Calculated properties

silver niobium oxide in R3c, no. 161 / HSE06 hybrid DFT / formation energy -1.9 eV per atom
ScCu4Sn in I-4m2, no. 119, treated as non-magnetic / r2SCAN meta-GGA / crystallographic density Dx 7.91 g cm⁻³ / crystal binding energy relative to isolated atoms 4.01 eV per atom / total density of states (TDOS) at EF 0.436 per eV per atom
Sb16Se21S3 in P-1, Co on Sb's site / r²SCAN+rVV10, against HSE06's band edges / donor energy level below the bottom of the conduction band 1.34 eV / acceptor transition level relative to the valence band maximum 0.50 eV / depth of the deepest CTL from the closest band edge 0.50 eV
(110) K4ZrSe4 surface in P42/nmc, no. 137 / r²SCAN+rVV10 / ionization potential (semilocal DFT) 4.60 eV / CBM depth below vacuum (semi-local functional) 1.38 eV
(33-1) Hg3TeS2 surface in Cc, no. 9 / r²SCAN+rVV10 / surface formation energy 0.3 J/m²
ScFe6Al6 in Immm, no. 71 / r2SCAN meta-GGA / formation energy -0.3 eV per atom
Ba7MgTa32O88 in P312, no. 149 / r2SCAN meta-GGA / formation energy -3.2 eV per atom
CaHgO2 in R-3m / HSE06 hybrid DFT / calculated direct gap Eg^dir 4.25 eV
ZnGaAlO4 in Cmcm, no. 63 / r2SCAN meta-GGA / G 77 GPa / tensile modulus 203 GPa
(111) barium iridate surface in C2/c, no. 15 / r2SCAN meta-GGA / surface formation energy 0.9 J/m²
NiZnAl4 in I41/amd / r2SCAN meta-GGA / crystallographic density Dx 4.02 g cm⁻³ / formation energy with respect to competing phases 8 meV/atom / crystal binding energy relative to isolated atoms 3.68 eV per atom / total density of states (TDOS) at EF 0.30 per eV per atom
Ca3MoO6 in R-3, no. 148 / r²SCAN+rVV10 / formation energy -3.0 eV per atom
ordered InAs0.5P0.5 in P-4m2, no. 115, carriers: electrons / HSE06 with spin-orbit coupling where it matters, over all directions / me* 0.06 mₑ
Sc3CoC4 in Immm, no. 71 / r2SCAN meta-GGA / elongation of the equilibrium crystal shape 1.01 / Wulff shape flatness 1.209 / Wulff-averaged surface energy 1.73 J/m² / energy of formation of a 5 nm nanocrystal -0.374 eV per atom / degree of sphericity of the equilibrium crystal habit 0.88
ZrTi2N4 in Fd-3m, no. 227 / HSE06 hybrid DFT / calculated band-gap energy 1.1 eV
Zr2MnFe3 in R-3m, (01-12) surface / r2SCAN meta-GGA / surface formation energy 2.4 J/m²
beta-tellurium dioxide, scheme: MBD-FI, parts: layers / HSE06 without dispersion (on r²SCAN+D4's structures) / E_exf (HSE06, no dispersion) 5.4 meV Å⁻²
Ca2MnIrO6 in P21/c, no. 14 / r2SCAN meta-GGA / G 81 GPa / tensile modulus 212 GPa
Ni2Mo3O8 in P63mc, no. 186 / HSE06 (on a learned potential's structures, which DFT didn't relax again where its forces were small, with any size correction from that potential's own relaxations, and in HSE06's lattice) / HSE06 migration barrier of interstitial Cu along the lowest-energy path 1.183 eV
Li2Ag6Al in P42/mnm, no. 136 / r2SCAN meta-GGA / bulk modulus B0 81 GPa
ZrTaSb in I4/mmm, no. 139 / DFT (PBEsol) / G 45 GPa / tensile modulus 123 GPa
B-type Sc2O3 in C2/m / r2SCAN meta-GGA / G 85 GPa / tensile modulus 221 GPa [measured: Sc2O3 (Ia-3): Young's modulus = 221 GPa; Sc2O3 (cubic, Ia-3): shear modulus = 90 GPa (293 K)]
Rb3CuO2 in P21/c, no. 14 / r2SCAN meta-GGA / formation energy -1.1 eV per atom
K2(H3PO4)(SeO4) in Pc, no. 7, (100) slab / r2SCAN meta-GGA / surface formation energy 0.3 J/m²
(10-14) La2PSe surface in R-3m, no. 166 / RPBE / ΔE_ads of undissociated N2 at the RPBE level -0.13 eV
CaBi4Te7 in P-3m1, no. 164 / optB86b-vdW / volume per atom 34 Å³/atom
(110) Ti4Cd2N surface in Fd-3m, no. 227 / r²SCAN+rVV10 / surface formation energy 1.6 J/m²
Ni7PdSi8 in P-1, no. 2 / r2SCAN meta-GGA / G 87 GPa / tensile modulus 225 GPa
Y2GeI2 in R-3m, no. 166 / HSE06+D3 / net spin moment 0.0 Bohr magnetons per atom
chalcopyrite silver indium telluride / HSE06 hybrid DFT / calculated direct gap Eg^dir 0.96 eV [measured: smallest direct gap = 1.12 eV (300 K, absorption)]
Ga8SiO14 in Pmc21, no. 26 / r2SCAN meta-GGA / G 51 GPa / tensile modulus 130 GPa
ZnZr8N4 in I4/m, (110) surface / DFT (PBEsol) / work function Φ 3.6 eV